First-principles data

As measured, Ga2 O4 Pb1 (Ama2) has a volume of 15.07 Å³/atom (diffraction). Ga2 O4 Pb1 (space group Ama2) was studied in r2SCAN+rVV10, where its volume equals 14.7 Å³ per atom. In the lab, La4Ni3O8 (I4/mmm) shows a volume of 13.72 Å³/atom (diffraction). trilayer nickelate La438 was studied in r2SCAN+rVV10, where its volume equals 13.5 Å³ per atom. Within r2SCAN+rVV10, K4 O4 Te1 W1 (space group Cm) is found to have a volume of 24.6 Å³ per atom. As measured, Rb2CuCl4 (Cmce) has a volume of 28.70 Å³/atom (diffraction). Rb₂CuCl₄ (rubidium tetrachlorocuprate) (space group Cmce) was studied in DFT (PBE), where its volume equals 30.2 Å³ per atom. B2 Be2 Cu3 S7 (space group C2) (non-spin-polarized) was studied in DFT (PBE), where its volume equals 14.8 Å³ per atom. URhSn (space group P-62m) was studied in r2SCAN meta-GGA, where its volume equals 21.4 Å³ per atom. Within r2SCAN meta-GGA, RbSnCl₃ (rubidium tin trichloride) (space group P2₁3) is found to have a volume of 37.7 Å³ per atom. B1 Sc2 Si2 (space group Cmcm) was studied in r2SCAN meta-GGA, where its volume equals 15.1 Å³ per atom. Within r2SCAN meta-GGA, Lu1 Ni2 Sn1 Y1 (space group Pmmn) is found to have a volume of 19.2 Å³ per atom. Mg6 Na2 O7 (space group R3̄m) was studied in r2SCAN meta-GGA, where its volume equals 11.2 Å³ per atom. Within r2SCAN+U, Cr1 Fe1 O3 (space group R3c) is found to have a volume of 9.9 Å³ per atom. In1 Ir2 Ti2 (space group P4/mbm) was studied in r2SCAN meta-GGA, where its volume equals 16.5 Å³ per atom. La1 Ni1 O6 Re1 (space group P2₁/m) was studied in r2SCAN+U, where its volume equals 12.9 Å³ per atom. In experiments on Cs6 Ga1 Sb3 (P21/m), the volume is 44.01 Å³/atom (diffraction). Within DFT (PBE), Cs6 Ga1 Sb3 (space group P2₁/m) is found to have a volume of 47.0 Å³ per atom. Ag1 Br2 I1 Rb2 (space group Pnma) was studied in HSEsol, where its volume equals 36.7 Å³ per atom. As measured, CoSb2O6 (P42/mnm) has a volume of 11.14 Å³/atom (diffraction). CoSb₂O₆ (cobalt antimonate) (space group P4₂/mnm) was studied in DFT (PBE), where its volume equals 11.7 Å³ per atom. Experimentally, GeP3 (R-3m) has a volume of 17.81 Å³/atom (diffraction). Within DFT (PBE), GeP₃ (germanium triphosphide) (space group R3̄m) is found to have a volume of 18.3 Å³ per atom. Experimentally, Na2CrCl4 (P21/c) has a volume of 22.69 Å³/atom (diffraction). Within r2SCAN+U, Na2CrCl4 (space group Ibam) is found to have a volume of 23.8 Å³ per atom. Within r2SCAN+rVV10, Cs2 I6 Pd1 (space group I4/mmm) is found to have a volume of 40.5 Å³ per atom. Within r2SCAN meta-GGA, Li4 O4 Pd1 (space group C2/m) is found to have a volume of 9.8 Å³ per atom. Gd1 La1 Na2 Te4 (space group P2/m) was studied in r2SCAN+rVV10, where its volume equals 32.9 Å³ per atom. Within r2SCAN meta-GGA, Al1 Sc2 Si2 (space group C2/c) is found to have a volume of 17.4 Å³ per atom. Within r2SCAN meta-GGA, Ge1 Li1 Ru1 (space group Cmcm) is found to have a volume of 13.3 Å³ per atom. Experiment gives K4OBr2 (I4/mmm) a volume of 31.25 Å³/atom (diffraction). Within r2SCAN+rVV10, K4OBr2 (space group I4/mmm) is found to have a volume of 30.4 Å³ per atom. Al(SeO₃)Cl·6H₂O (space group R3) was studied in r2SCAN+rVV10, where its volume equals 8.6 Å³ per atom. Within r2SCAN meta-GGA, Na1 O3 Os1 (space group Im3̄) is found to have a volume of 11.0 Å³ per atom. In experiments on C2 Cl3 N1 S2 (P212121), the volume is 20.88 Å³/atom (173 K, diffraction). C2 Cl3 N1 S2 (space group P1̄) was studied in r2SCAN+D4, where its volume equals 20.7 Å³ per atom. Within r2SCAN meta-GGA, Sb1 Th2 (space group I4/mmm) is found to have a volume of 30.7 Å³ per atom. Al1 Be4 Fe1 (space group F4̄3m) (non-spin-polarized) was studied in r2SCAN meta-GGA, where its volume equals 8.8 Å³ per atom. Within r2SCAN meta-GGA, ordered Rb₀.₅K₀.₅Na₂P (space group P4/mmm) is found to have a volume of 23.8 Å³ per atom. Within r2SCAN meta-GGA, Sr4Cu3IrO12 (space group Im-3m) is found to have a volume of 11.7 Å³ per atom. BeNH (beryllium imide) (space group P4/nmm) was studied in HSE06 hybrid DFT, where its volume equals 7.8 Å³ per atom.